First-principles data

- Ge1 Sc1 Se1 (P4/nmm): MACE-MPA-0 (machine-learned potential) compression modulus 66 GPa
- (110) Al2 Co1 Cu2 surface (I4mm), 6.3 Å thick layer: DFT-HSE06 computed band gap 0.0 eV
- Cu1 Zn6 Zr2 (P-3m1): BEEF-vdW (remark: doubtful: it includes the strain energy of another functional's geometry) formation energy -0.2 eV per atom
- Bi1 Ca4 I1 Te2 (I4/mmm): DFT-PBEsol hole conductivity effective mass (directional harmonic mean) 0.361 m₀, G_Hill 21.78 GPa, aggregate Young's modulus Y (VRH) 54.12 GPa, elastic modulus C11 86.87 GPa, elastic modulus C12 12.26 GPa
- Ba1 Co2 F6 (P-31m), point defect Mn_Co, 1/6 substitution: DFT-r2SCAN net magnetic moment of the simulation cell (spin only) 20 μB, largest local magnetic moment (spin contribution) 4.430 μB
- sanguite (KCuCl₃) (P2₁/c), (001) face, 8.6 Å thick layer: DFT-HSE06 (remark: not the ground state) magnetic moment 0.1 μB per atom
- Ru3Rh (Imm2): DFT-PBEsol min. optical phonon freq. at Γ (imag. as negative) 139.9 cm^-1
- orthorhombic GdAlO₃, point defect Ge_Al, 1/8 substitution: DFT-PBEsol computed maximum bandgap in the neighbourhood of the Fermi energy 3.782 eV, computed HOMO-LUMO energy gap ΔEHL 0.000 eV; vs observed: undoped GdAlO3 (Pnma): optical gap 7.08 eV (host exciton energy)
- (110) cubic Cs₂NaAlF₆ surface, 12.1 Å thick layer: PBEsol+D3 IP 6.8 eV
- Mo1 Ta1 W4 (P2₁/m), point defect Zr_Ta, 1/4 substitution: r2SCAN-L near-Fermi-level density of states (DOS, window half-width ≈ 0.4 eV) 0.433 states/eV per atom
- (110) C1 Cr3 N1 surface (Cmcm), 5.3 Å thick layer: HISS near-Fermi-level density of states (DOS, window half-width ≈ 0.2 eV) 0.213 states/eV per atom
- Ag1 F6 Na1 Tl2 (R3), point defect O_F (2-fold site), 1/18 substitution: DFT-r2SCAN energy of substitution 2.7 eV
- Al1 In4 P1 Sb4 (Cm): DFT-HSE06 computed maximum bandgap in the neighbourhood of the Fermi energy 0.620 eV, computed HOMO-LUMO energy gap ΔEHL 0.620 eV
- Al4 Ga2 In1 N7 (R3m), point defect C_N (site 5 of 7), 1/21 substitution: DFT-HSE06 (remark: doubtful) computed maximum bandgap in the neighbourhood of the Fermi energy 0.991 eV, net magnetic moment of the simulation cell (spin only) 1 μB
- C2 N4 Nb5 W1 (P3m1), point defect P_N (site 4 of 4), 1/16 substitution: optB88-vdW (remark: doubtful: it includes the strain energy of another functional's geometry) energy of substitution 3.5 eV
- ordered GaP₀.₆₂₅As₀.₃₇₅ (R3m), neutral point defect As_Ga (site 2 of 8), 48-atom simulation cell: DFT-r2SCAN mean radial shift ⟨Δr⟩ of the defect's first neighbours (negative if inward) 0.146 angstrom, maximum atomic displacement in the host lattice 0.269 angstrom
- Cs2 Sb2 Ti1 (Ibam), neutral point defect V_Sb, 30-atom supercell, elemental reference states: DFT (LDA) (remark: doubtful: it includes the strain energy of another functional's geometry) formation energy 3.3 eV
- ordered HfSi₀.₅Ge₀.₅ (P4/mmm): DFT-HSE06 computed band gap 0.0 eV
- WNi2Cu (P4/mmm), (110) surface, 3.8 Å film: DFT (LDA) near-Fermi-level density of states (DOS, window half-width ≈ 0.2 eV) 1.029 states/eV per atom
- In1 Sb1 (P3m1), point defect Au_In, 1/18 substitution: DFT-PBEsol (remark: doubtful) energy of substitution 0.8 eV
- (11-20) Al5 Ga1 surface (P-6m2), 8.5 Å thick layer: HISS+SOC computed band gap 0.0 eV
- Hf1 O3 Pb1 (R-3c): HSE06+BSE R at 589 nm 20.79 %, real part of the complex refractive index at 589 nm 2.676
- K4ZnSb2 (R-3m), (11-20) surface, 5.9 Å film: DFT-PBEsol surface energy 0.2 J/m²
- Hf1 Ir8 (I4/mmm): SevenNet-l3i5 (machine-learned potential) G_Hill 110.9 GPa, aggregate Young's modulus Y (VRH) 296.7 GPa, elastic modulus C11 464.5 GPa, elastic modulus C12 178.1 GPa, elastic modulus C13 260.9 GPa, elastic modulus C33 411.7 GPa